Calculated properties

- LiNiN in Pmc21: r²SCAN largest atomic moment 0.83 μB, magnetisation 0.00 T, lead of parallel spins over the best other order -93 meV per magnetic atom
- NpSeTe in Immm: r²SCAN+rVV10 largest atomic moment 3.62 μB, size of the spin polarisation at Fermi level 87 %
- Br$_{6}$Li$_{3}$Mo in R32: r²SCAN+D4 largest atomic moment 1.87 μB, magnetisation 0.00 T, lead of parallel spins over the best other order -504.8 meV per magnetic atom
- CsMnNa$_{2}$O$_{4}$ in I$\bar{4}$2m: r²SCAN+U largest atomic moment 1.57 μB, magnetisation 0.00 T, lead of parallel spins over the best other order -1 meV per magnetic atom
- CFe$_{3}$Nb$_{2}$Zr in I4$_{1}$/amd: r²SCAN largest atomic moment 2.67 μB, magnetisation 0.69 T, size of the spin polarisation at Fermi level 11 %, lead of parallel spins over the best other order 184.2 meV per magnetic atom
- Li2CrO3 in P6122: r²SCAN+U largest atomic moment 1.57 μB, magnetisation 0.00 T, lead of parallel spins over the best other order -1 meV per magnetic atom
- TaMn4Co10Ge5 in I4/m: r²SCAN largest atomic moment 3.34 μB, magnetisation 1.12 T, size of the spin polarisation at Fermi level 99 %, lead of parallel spins over the best other order 136 meV per magnetic atom
- F$_{4}$Gd$_{3}$N$_{2}$Na in P$\bar{3}$m1: GGA-PBE largest atomic moment 6.86 μB, magnetisation 0.00 T, lead of parallel spins over the best other order -5 meV per magnetic atom
- CoF$_{5}$Rb in P4/m: r²SCAN+U largest atomic moment 2.34 μB, magnetisation 0.00 T
- ordered K$_{0.5}$Na$_{0.5}$CrS$_{2}$ in Imma: GGA-PBE largest atomic moment 2.89 μB, magnetisation 0.46 T, lead of parallel spins over the best other order 26 meV per magnetic atom
- Co$_{9}$H in R$\bar{3}$m: r²SCAN largest atomic moment 1.98 μB, magnetisation 1.89 T, size of the spin polarisation at Fermi level 66 %, lead of parallel spins over the best other order 14 meV per magnetic atom
- CoCsCuF$_{7}$ in Pc: r²SCAN+U largest atomic moment 3.08 μB, magnetisation 0.00 T
- CoCuKS$_{3}$ in Cmcm: GGA-PBE largest atomic moment 0.26 μB, magnetisation 0.04 T, size of the spin polarisation at Fermi level 27 %, lead of parallel spins over the best other order 0.0 meV per magnetic atom
- CoGeIr$_{2}$ in I4/mmm: r²SCAN largest atomic moment 1.88 μB, magnetisation 0.48 T, size of the spin polarisation at Fermi level 7 %, lead of parallel spins over the best other order 48 meV per magnetic atom
- FeLiMn$_{2}$O$_{4}$ in I$\bar{4}$: r²SCAN+U largest atomic moment 3.98 μB, magnetisation 0.60 T, lead of parallel spins over the best other order -234 meV per magnetic atom
- CdF$_{5}$Ni in C2/c: r²SCAN+U largest atomic moment 0.91 μB, magnetisation 0.00 T, lead of parallel spins over the best other order -6 meV per magnetic atom
- Br$_{8}$O$_{2}$Tl$_{7}$V$_{2}$ in Immm: r²SCAN+U+rVV10 largest atomic moment 1.82 μB, magnetisation 0.00 T, size of the spin polarisation at Fermi level 0.0 %, lead of parallel spins over the best other order -51 meV per magnetic atom
- FMnO$_{4}$P in P$\bar{1}$: r²SCAN+U largest atomic moment 2.59 μB, magnetisation 0.45 T, lead of parallel spins over the best other order 3 meV per magnetic atom
- MnFeO2 in R-3m: r²SCAN largest atomic moment 4.14 μB, magnetisation 0.00 T
- Fe6AuGa in R-3m: r²SCAN largest atomic moment 2.96 μB, magnetisation 1.87 T, size of the spin polarisation at Fermi level 54 %, lead of parallel spins over the best other order 127 meV per magnetic atom
- CrI$_{2}$ in C2/m: r²SCAN+rVV10 largest atomic moment 3.66 μB, magnetisation 0.00 T, lead of parallel spins over the best other order -16 meV per magnetic atom; vs observed: CrI2 (Cmc21): ordered moment 2.95 μB (for Cr, 8 K, time-of-flight neutron powder diffraction)
- C$_{18}$Ni$_{3}$Sr$_{4}$ in P$\bar{3}$m1: r²SCAN+rVV10 (remark: the magnetic order is undecided) largest atomic moment 0.54 μB, magnetisation 0.03 T, size of the spin polarisation at Fermi level 13 %
- Ba$_{2}$HfMoO$_{6}$ in P4/mmm: r²SCAN+U largest atomic moment 1.13 μB, magnetisation 0.00 T, lead of parallel spins over the best other order -22.2 meV per magnetic atom
- GdPaIr4 in F-43m: r²SCAN (remark: the magnetic order is undecided) largest atomic moment 7.09 μB, magnetisation 0.80 T, size of the spin polarisation at Fermi level 9 %, lead of parallel spins over the best other order 2 meV per magnetic atom
- Ge2MoO6 in P42/mnm: r²SCAN+U largest atomic moment 1.11 μB, magnetisation 0.00 T, lead of parallel spins over the best other order -8.4 meV per magnetic atom
- CaCrO$_{4}$Si in C2/c: r²SCAN largest atomic moment 3.00 μB, magnetisation 0.00 T, lead of parallel spins over the best other order -19 meV per magnetic atom
- Br$_{3}$Gd$_{4}$N$_{3}$ in C2/m: r²SCAN+rVV10 largest atomic moment 6.94 μB, magnetisation 1.50 T, lead of parallel spins over the best other order 0.0 meV per magnetic atom
- GeMnN$_{2}$ in P$\bar{4}$m2: GGA-PBEsol largest atomic moment 3.18 μB, magnetisation 0.00 T, lead of parallel spins over the best other order -726 meV per magnetic atom; vs observed: GeMnN2 (Pna21): ordered moment 3.5 μB (for Mn, 298 K)
- GdCuGe in P63/mmc: r²SCAN (remark: the magnetic order is undecided) largest atomic moment 7.09 μB, magnetisation 0.00 T, size of the spin polarisation at Fermi level 0.0 %, lead of parallel spins over the best other order 0.0 meV per magnetic atom
- Cs2PaUO6 in Fm-3m: r²SCAN+U (remark: the magnetic order is undecided) largest atomic moment 0.94 μB, magnetisation 0.07 T, lead of parallel spins over the best other order 0.0 meV per magnetic atom
- Ca$_{2}$LuNi$_{9}$ in R$\bar{3}$m: r²SCAN largest atomic moment 0.40 μB, magnetisation 0.18 T, size of the spin polarisation at Fermi level 41 %, lead of parallel spins over the best other order 20 meV per magnetic atom
- Mn3Co4Al in Im-3m: r²SCAN largest atomic moment 2.97 μB, magnetisation 1.54 T, size of the spin polarisation at Fermi level 88 %, lead of parallel spins over the best other order 64 meV per magnetic atom